Stillinger-Weber (force field) run on hexagonal ZnTe (zinc telluride) in P6422, +0.75% strain applied along the [0001] axis (remark: doubtful: it relaxed to a cell whose proportions differ from the given one's by over 8%) finished: V/N = 26.7 Å3/atom; vs measured: unstrained ZnTe (F-43m): volume 28.22 Å³/atom (diffraction)
DFT (PBEsol) run on orthorhombic B6NP5 in Pmm2 finished: heat of formation = -0.39 eV per atom
r2SCAN meta-GGA run on cubic RhCu2Al in F-43m finished: average DOS within approximately ±0.2 eV of the Fermi level = 0.407 states/eV per atom, average vF = 6.816 10⁵ m/s
MACE-MPA-0 (machine-learned potential) run on tetragonal ordered Mg0.5Cd0.5O in I-42d finished: heat of formation = -1.95 eV per atom
DFT-LDA run on hexagonal LuCuGe in P63mc finished: average DOS within approximately ±0.2 eV of the Fermi level = 0.145 states/eV per atom
PET-OMat-S (machine-learned potential) run on HfZrCSb in P-6m2 finished: shear modulus (VRH average) = 67.54 GPa, VRH-averaged elastic modulus E = 174.1 GPa, elastic stiffness c11 = 207.6 GPa, elastic stiffness c12 = 103.8 GPa, elastic stiffness c13 = 97.96 GPa, elastic stiffness c33 = 222.3 GPa
HISS run on Zr4MoAl3 in I4/mmm finished: calculated electronic band gap = 0.00 eV
r2SCAN meta-GGA run on orthorhombic NbVB4 in Pmma, superlattice with a 2 + 2 repeat finished: heat of formation = -0.73 eV per atom
r2SCAN meta-GGA run on orthorhombic Sr2HfTe4 in Pbam finished: electron effective mass m* = 0.46 m₀
HSE06 hybrid DFT run on cubic Ba2ZnSeO6 in Fm-3m finished: calculated electronic band gap = 1.42 eV
SevenNet-0 (machine-learned potential) run on cubic VPt2Al in Fm-3m finished: heat of formation = -0.64 eV per atom
HSE06 hybrid DFT run on Ag3Pd in Pm-3m finished: V/N = 16.9 Å3/atom
vdW-DF3-opt1 run on CdI2-type hafnium diselenide, +1.6% strain applied along the [1-100] axis finished: lowest zone-center optical phonon frequency (negative if imaginary) = 93.42 cm^-1
DFT (PBEsol) run on ScGa2AlO6 in R-3 finished: calculated electronic band gap = 3.77 eV
rVV10 run on tetragonal ordered Sn0.5Ge0.5O in P4/nmm, uniaxially strained by +2% along [100], zero transverse strain (remark: without LO-TO splitting) finished: highest phonon wavenumber at q = 0 (without LO–TO splitting) = 495 cm^-1
MS2 run on Ba6Se3Te2S in C2/m (remark: doubtful: it includes the strain energy of another functional's geometry) finished: ΔE_mix vs. P4/mmm Ba2SeTe and P4/mmm Ba2SeS = 0.961 meV/atom
PBEsol+SOC run on cubic MgYFe4 in F-43m finished: calculated electronic band gap = 0.00 eV
optPBE-vdW run on orthorhombic Ta2O5 (tantalum pentoxide) in Cmmm, 6 GPa (remark: without LO-TO splitting) finished: highest phonon wavenumber at q = 0 (without LO–TO splitting) = 878 cm^-1
DFT-LDA run on tetragonal LaScCu2O2Te2 in P4mm finished: calculated electronic band gap = 0.24 eV
DFT-LDA run on Zr4Mo4Al3Ga in Amm2, -1.2% biaxial strain in the (001) plane finished: average DOS within approximately ±0.4 eV of the Fermi level = 0.552 states/eV per atom
HSE06 hybrid DFT run on monoclinic MgCd5S4Te2 in Cm finished: avg. distance from Te to its 4 NNs = 2.795 Å
BEEF-vdW run on Cu2In4SbPSe4 in C222 finished: V/N = 28.0 Å3/atom
DFT (PBEsol) run on rhombohedral CuGePTe in R3m finished: lowest zone-center optical phonon frequency (negative if imaginary) = 50.43 cm^-1
DFT-LDA run on triclinic Ag2AlBTeSe3 in P1 (remark: doubtful) finished: harmonic average of the effective mass of holes over crystal directions = 0.272 m₀